First-principles data

[PW91] MgO, (001) surface plane, 8.3 Å slab: theoretical band gap = 3.55 eV; vs expt.: bulk MgO (Fm-3m): band gap 7.8 eV
[DFT-PBEsol] MoWCo4 (space group F-43m), neutral Co-on-Mo antisite, 24-atom cell: average nearest-neighbor outward relaxation at the defect site = -0.030 angstrom, largest displacement of a host atom = 0.097 angstrom
[DFT-r2SCAN] defect chalcopyrite CdGa2Te4, In on the Cd site, 1 out of 5: theoretical largest energy gap near the Fermi level = 1.251 eV, theoretical highest occupied to lowest unoccupied eigenvalue gap = 0.000 eV
[MACE-MPA-0 (machine-learned potential)] GaAlAs2 (space group Cm, No. 8), (010) surface plane, 8.0 Å slab: specific surface energy = 0.55 J/m^2
[DFT-PBEsol] Mo3WSi8 (space group Immm, No. 71), (010) surface plane, 7.8 Å slab: electronic DOS in a window of about ±0.2 eV centered on the Fermi energy = 0.592 states/eV per atom
[DFT-r2SCAN] Mo2As2O (space group R-3m, No. 166), (0001) surface plane, 12.6 Å slab: theoretical band gap = 0.00 eV
[revPBE] beta-Nb2N, (10-10) surface plane, 18.2 Å slab: E_vac − EF = 3.22 eV
[SCAN] Bi2Sb2SeSTe4, sheet: electron effective mass = 0.11 mₑ
[DFT-HSE06] tetragonal BaO2 (space group I4/mmm, No. 139), F on the O site, dopant: F, 10% (remark: doubtful): theoretical largest energy gap near the Fermi level = 1.697 eV
[PBE+SOC] cubic perovskite SrTiO3: theoretical band gap = 1.83 eV; vs expt.: band gap 3.2 eV (cubic perovskite)
[DFT-PBEsol] ReFe3 (space group P63/mmc, No. 194): volume per atom = 11.0 Å³ per atom
[DFT-PBE] Zn2Al5 (space group C2/m, No. 12), Ga on the Zn site, +1.5% (001) biaxial strain ({311} of the parent cubic lattice), 1 out of 10 replaced: cell parameter a = 9.589 angstrom, cell length b = 2.925 angstrom, unit cell dimension c = 8.319 angstrom, average nearest-neighbor distance at the 12-coordinate dopant site = 2.882 angstrom, change in average atomic volume = 0.174 %
[r²SCAN+rVV10] TaMoS2Se2 (space group P-6m2, No. 187), neutral Ta vacancy, -3% biaxial strain in the (0001) plane of the ordered structure, 24-atom supercell: electronic DOS in a window of about ±0.4 eV centered on the Fermi energy = 0.206 states/eV per atom
[DFT-PBEsol] CoPtSi2 (space group Pmn21), (100) surface, 10.3 Å film: E_vac − EF = 4.82 eV
[DFT-PBEsol] C14 HfAl2 (space group P63/mmc, No. 194), (10-10) surface plane, 9.0 Å slab: electronic DOS in a window of about ±0.2 eV centered on the Fermi energy = 0.488 states/eV per atom
[DFT-PBEsol] Ni3Sn4 (space group C2/m, No. 12), (001) surface plane, 10.0 Å slab: electronic DOS in a window of about ±0.2 eV centered on the Fermi energy = 0.571 states/eV per atom
[DFT-PBE] Cs2MnTe2 (space group C2/c, No. 15): theoretical largest energy gap near the Fermi level = 1.841 eV, theoretical highest occupied to lowest unoccupied eigenvalue gap = 1.841 eV
[r²SCAN+D3(BJ)] Zn4S3Se (space group Amm2, No. 38), neutral Se vacancy, 48-atom supercell, referenced to the pure elements: ΔEf = 3.66 eV
[AM05] HfTiC2 (space group R-3m, No. 166), B on the C site, 1 out of 14: electronic DOS in a window of about ±0.4 eV centered on the Fermi energy = 0.181 states/eV per atom
[DFT-HSE06] Cs2BiSbO4 (space group C2): theoretical largest energy gap near the Fermi level = 3.264 eV, theoretical highest occupied to lowest unoccupied eigenvalue gap = 3.264 eV
[PET-OMat-S (machine-learned potential)] Mo3TlTe3 (space group P63/m, No. 176), neutral Te on the Tl site, 28-atom supercell, referenced to the pure elements: ΔEf = 1.87 eV
[DFT-PBE] W2MoGe2Si4 (space group Imm2): volume per atom = 14.2 Å³ per atom
[DFT-PBEsol] Hf (space group Cmcm, No. 63), substitutional Zr dopant, biaxial ε∥ = +0.75% on (10-10), 12.5% Zr: cell parameter a = 3.180 angstrom, cell length b = 5.450 angstrom, unit cell dimension c = 5.027 angstrom, average nearest-neighbor distance at the 12-coordinate dopant site = 3.137 angstrom, change in average atomic volume = 0.197 %
[DFT-r2SCAN] A15 Mo3Os (space group Pm-3n, No. 223), neutral Os vacancy, 32 atoms/cell: electronic DOS in a window of about ±0.4 eV centered on the Fermi energy = 0.927 states/eV per atom
[DFT-PBE] alpha-cristobalite SiO2: cell parameter a = 5.092 angstrom, unit cell dimension c = 7.111 angstrom; vs expt.: a = 4.978, c = 6.948 Å (single crystal, single-crystal X-ray diffraction)
[DFT (LDA)] SnSi3Ge4 (space group Amm2, No. 38), Sb on the Sn site, -2% biaxial strain in the (001) plane, 1/4 doping: substitutional energy = 0.54 eV
[DFT (LDA)] HfNbCN (space group R3m, No. 160), neutral Nb vacancy, 28-atom supercell, referenced to the pure elements: ΔEf = 3.93 eV
[DFT-PBE] TiAg3 (space group Imm2, No. 44): volume per atom = 17.6 Å³ per atom
[DFT-PBE] ZrGeO4 (space group Cmmm), (010) surface, 13.5 Å film: CBM depth below vacuum = 6.07 eV
[WC] black orthorhombic CsPbI3, (010) surface plane, 9.8 Å slab: CBM depth below vacuum = 2.81 eV
[DFT-PBE] MnPBr (space group Pca21, No. 29), (100) surface plane, 8.8 Å slab (remark: not the ground state; doubtful): electronic DOS in a window of about ±0.2 eV centered on the Fermi energy = 0.253 states/eV per atom, spin polarization near the Fermi level = -67.18 %
[DFT-PBEsol] B5P3As2 (space group Imm2, No. 44), S on the P site (site 2 of 2), 1 out of 9: substitutional energy = 1.66 eV